DFT results

As measured, Sc0.25Al0.75N (wurtzite, P63mc) has a static permittivity of 12.5 (film, along c, impedance spectroscopy).
Task: estimate the r²SCAN result for ordered Sc₀.₂₅Al₀.₇₅N (No. 38).
Answer: static permittivity 9.4

Task: estimate the r²SCAN result for Li₃La₃Bi₄ (No. 220).
Answer: energy of formation -0.88 eV/atom

Q: What does r²SCAN give for LiCo₂Ga₃ (No. 164)?
A: The largest atomic moment is 0.69 μB, the magnetisation is 0.00 T, the size of the spin polarisation at Fermi level is 0.00 % and the lead of parallel spins over the best other order is -6 meV per magnetic atom.

When ZrO2 (Fm-3m) is measured, the Young's modulus is 210 GPa (cubic). When ZrO2 (monoclinic, P21/c) is measured, the shear modulus is 96.5 GPa.
Q: What does r2SCAN+rVV10 give for cubic zirconium oxide (No. 225)?
A: The shear modulus is 117 GPa and the Young's modulus is 306 GPa.

Q: What does r²SCAN give for cerium oxyselenide (No. 139)?
A: The net moment is 0.40 μB/atom.

Task: estimate the r2SCAN+DMFT at 600 K with a fixed double counting result for Dy₄VMn₃B₁₆ (No. 6) (double counting: fixed, bands: r2scan, kelvin: 600).
Answer: resistivity's change with a tenth of the assumed scattering rate 56 %

Q: What does r²SCAN give for a (111)-oriented surface of L12 Cu₃Al?
A: The surface energy is 1.47 J/m2.

Q: What does r²SCAN give for Zr5ReOs4 (R-3m)?
A: The energy of formation is -0.57 eV/atom.

Q: What does phonons alone in r2SCAN, at 300 K give for ScZrCN (R3m)?
A: The mean free path of electrons at 300 K in r2SCAN is 13.3 nm.

Task: estimate the r²SCAN result for TaBi7H2 (P-3).
Answer: volume 28.2 Å³/atom

Task: estimate the r²SCAN result for a (010)-oriented surface of Mg₂AlTaN₄ (No. 7).
Answer: ionization energy 5.25 eV

Q: What does r2SCAN+U with independent particles and r2SCAN+U's gap, at long wavelengths give for Fe₆O₇ (No. 14) (gap: own, wavelength: 589, thickness: 30)?
A: The long-wave refractive index by independent particles is 2.48 and the long-wave birefringence by independent particles is 0.277.

Task: estimate the r2SCAN+U result for Mg2W3O8 (P63mc).
Answer: density 8.40 g/cm³ and energy above competing phases 81 meV/atom

Q: What does r2SCAN with the gap of HSE06, with independent particles give for KSrPb₂Hf₂TiTaS₁₂ (No. 6)?
A: The film's extinction coefficient k at 248 nm is 1.59 and the film's refractive index n at 248 nm is 2.71.

When CuGaSeS (I-42d) is measured, the band gap is 2.08 eV (experimental value quoted from Samanta).
Task: estimate the HSE result for CuGaSeS (No. 24).
Answer: computed band gap 1.74 eV

Task: estimate the r²SCAN result for a (112̄1)-oriented surface of Be₁₀O₇N₂ (No. 156).
Answer: surface energy 1.87 J/m2

Q: What does r²SCAN give for Fe₃Co₉Si₃B (No. 107)?
A: The bulk modulus is 242 GPa.

Q: What does r²SCAN give for orthorhombic yttrium tungstate?
A: The shear modulus is 17 GPa and the Young's modulus is 44 GPa.

Task: estimate the PBEsol, with HSE06's band energies result for tungsten diselenide (No. 194).
Answer: acoustic phonons' share of the holes' resistance, to the nearest 5% 55 %, momentum relaxation time of holes 250 fs, hole mobility along c, where the crystal is tetragonal, trigonal or hexagonal 380 cm²/(V s), hole mobility from full matrix elements, along the best axis 800 cm²/(V s), size of the Seebeck coefficient with 10¹⁸ holes per cm³, by that model 390 μV/K and holes' density-of-states mass on HSE06's bands 0.66 mₑ

Task: estimate the the Boltzmann equation for a metal (r2SCAN, scaled by Ziman's formula, with PBEsol's spin-orbit correction) result for ScHf₂B₂N₂ (No. 166) (spin-orbit: if heavy).
Answer: phonon-limited resistivity at 77 K by Ziman's formula in r2SCAN, with any correction for spin-orbit coupling 0.86 μΩ cm

Task: estimate the AMSET without the carriers' screening of phonons (r2SCAN's bands fitted to HSE06's, with spin-orbit coupling) result for Cs2KSb (P63/mmc) (temperature: 300, bands: hse06, carriers: holes, doping: 19).
Answer: Seebeck coefficient with 10¹⁹ holes per cm³ at 300 K by AMSET 447 μV/K, peak power factor with holes at 300 K by AMSET 2.0 μW/(cm K²), peak power factor with holes at 300 K by AMSET along the best axis 3.1 μW/(cm K²), ratio of the best axis's peak power factor with holes at 300 K by AMSET to the worst axis's at that doping 2.4 and peak figure of merit with holes at 300 K for an assumed lattice 0.06

Q: What does HSE give for Cs₂TlCuSiTe₄ (No. 19)?
A: The volume is 39.1 Å³/atom.

Task: estimate the r²SCAN result for a (101̄)-oriented surface of ZrTi₅N₆ (No. 12).
Answer: work function 2.60 eV

Task: estimate the r2SCAN+rVV10 result for Ba2OSe (P3121).
Answer: volume 33.0 Å³/atom